formula, symmetry, case, theory, remark, ionization potential (IP) [eV], experimental value
tetragonal indium aluminum arsenide (In2AlAs3), "I-4m2, #119", "(100)-oriented surface, film thickness 10.5 Å", r2SCAN+D3(BJ), -, 5.20, -
MgZnSe2, R3m, "(11-20) surface, 4.1 Å film", DFT-PBE, -, 6.12, -
(100) matlockite-type YOCl surface, -, film thickness 9.8 Å, PBE0@PBE, -, 7.50, -
Li2GeO3, Cmc21, "(100) surface, 9.6 Å film", DFT-PBE, -, 6.15, -
(001) monoclinic ZrO2 surface, -, film thickness 5.2 Å, HSE06@PBE, -, 8.33, -
(11-20) wurtzite GaAs surface, -, film thickness 8.0 Å, DFT-PBEsol, -, 5.22, GaAs (F-43m): ionisation energy = 5.56 eV
rhombohedral indium gallium antimonide (In4GaSb5), "R3m, #160", "(11-20)-oriented surface, film thickness 4.6 Å", DFT-r2SCAN, -, 5.05, -
trigonal bismuth iodide (BiI3), "P-31m, #162", "two-dimensional crystal, 1-layer slab", SCAN, -, 6.71, "BiI3 (R-3): ionisation energy = 6 eV (film, ultraviolet photoelectron spectroscopy)"
Mg2Ge3O8, -, "thin (100)-oriented layer, ~10 Å thick, indexed on the ordered crystal's axes, outermost Mg replaced by Sn", HSE06@PBE, -, 6.89, -
(11-20) trigonal In2AsSb surface, "P3m1, #156", film thickness 8.9 Å, DFT-r2SCAN, -, 5.13, -
trigonal gallium aluminum arsenide (GaAlAs2), "P3m1, #156", "(11-20)-oriented surface, film thickness 4.0 Å", DFT-PBEsol, -, 5.66, -
rhombohedral indium aluminum phosphide (In4AlP5), "R3m, #160", "(11-20)-oriented surface, film thickness 8.3 Å", DFT-PBEsol, -, 5.37, -
hexagonal BN, "P-6m2, #187", "two-dimensional crystal, 1-layer slab", rVV10, -, 5.84, -
stibnite Sb2S3, -, "two-dimensional crystal, 1-layer slab", PBE+D3(BJ), -, 5.39, -
antifluorite Li2Se, Fm-3m, "(110) surface, 17.0 Å film", HSE06@PBE, -, 5.81, -
Pb3SeTe2, I4/mmm, "(110) surface, 9.5 Å film", AM05, -, 4.42, -
trigonal potassium oxide (K2O), "P-3, #147", "(0001)-oriented surface, film thickness 4.5 Å", DFT-PBE, -, 1.66, -
SnSSe, P21/m, "sheet, 1 layer", r2SCAN+D3(BJ), -, 6.44, -
zinc selenide (ZnSe), -, "thin (10-10)-oriented layer, thickness ~10 Å, Te replacing the outermost Se atoms", PBE0@PBE, -, 5.86, -
InGaSe2, -, "neutral Se vacancy (next to 3 In) in a sheet, under +2% of biaxial strain in its plane, 36-atom cell", HSE06@PBE, doubtful, 5.65, -
(010) orthorhombic GaAl2PAs2 surface, "Imm2, #44", film thickness 18.0 Å, DFT-PBE, -, 5.25, -
(11-20) rhombohedral NaLaOSe surface, "R3m, #160", film thickness 6.0 Å, DFT-r2SCAN, -, 4.41, -
W2S3Se, Cm, "sheet, 2 layers", DFT-PBEsol, doubtful, 5.42, -
CdTiBr5Cl, -, two-dimensional crystal, AM05, -, 6.97, -
Mg2ZnSTe2, P3m1, "(11-20) surface, 4.3 Å film", PBE+D3(BJ), -, 5.73, -
cadmium selenide (CdSe), -, "thin (10-10)-oriented layer, thickness ~15 Å, Te replacing the outermost Se atoms", DFT-PBEsol, -, 5.12, -
(001) monoclinic HfO2 surface, -, film thickness 5.2 Å, r2SCAN+D3(BJ), -, 7.44, -
monoclinic scandium copper indium oxide (ScCu2InO4), "C2/m, #12", "(010)-oriented surface, film thickness 4.8 Å", DFT (LDA), -, 4.65, -
monoclinic WMoSe3Te, "C2/m, #12", "two-dimensional crystal, 1-layer slab", DFT-PBE, doubtful, 5.18, -
monoclinic zinc titanium molybdenum oxide (ZnTiMoO6), "Cm, #8", "(010)-oriented surface, film thickness 7.3 Å", DFT-PBE, -, 6.88, -
trigonal magnesium cadmium sulfide (MgCdS2), "P3m1, #156", "(11-20)-oriented surface, film thickness 4.1 Å", DFT-r2SCAN, -, 6.71, -
(110) GeS2-II surface, -, film thickness 9.8 Å, rev-vdW-DF2, -, 6.35, -